SiO2 in Pna21 | DFT (r2SCAN) | Hill shear modulus 36.32 GPa | VRH Young's modulus 65.74 GPa | Hill-averaged Poisson ratio -0.095 | longitudinal sound velocity v$_l$ (polycrystalline) 5.454 km s⁻¹ | polycrystalline shear wave velocity 4.021 km s⁻¹ [measured: SiO2 (amorphous): Poisson's ratio = 0.17 (glass), longitudinal speed of sound = 5970 m/s (fused silica), transverse speed of sound = 3764 m/s (293 K); SiO2 (amorphous, fused silica): shear modulus = 31.4 GPa; SiO2 (amorphous, vitreous): Young's modulus = 73 GPa (298 K)]
ScZrAl in I4mm | AM05 | average volume per atom 20.4 Å³ per atom
BaSrLa$_2$Au$_8$ in Immm | DFT (r2SCAN) | average DOS within approximately ±0.4 eV of the Fermi level 0.548 states/eV per atom | highest Γ-point phonon frequency of the simulation cell 128.8 cm-1 | ΔH$_{mix}$ relative to BaLaAu$_4$ (P6/mmm) and SrLaAu$_4$ (P6/mmm) 1.462 meV per atom
Ca4PBiBrCl in P2/m | DFT (r2SCAN) (remark: doubtful: the cell and its end members may not have kept one structure) | ΔH$_{mix}$ relative to Ca$_4$PBiBr$_2$ (P2/m) and Ca$_4$PBiCl$_2$ (P2/m) 10.30 meV per atom
KHfTe$_2$ in R3m | MACE-MPA-0 (machine-learned potential) | average volume per atom 32.0 Å³ per atom
bcc Ta, +1.2% uniaxial deformation along [111] | DFT (r2SCAN) | average volume per atom 18.2 Å³ per atom [measured: unstrained Ta (Im-3m): volume = 18.01 Å³/atom (diffraction)]
CdPbO3 in R-3 | SevenNet-0 (machine-learned potential) | B$_0$ 107 GPa
YScO$_3$ in P2$_1$/m | G0W0+BSE | real part of the complex refractive index at 589 nm with excitonic effects 2.135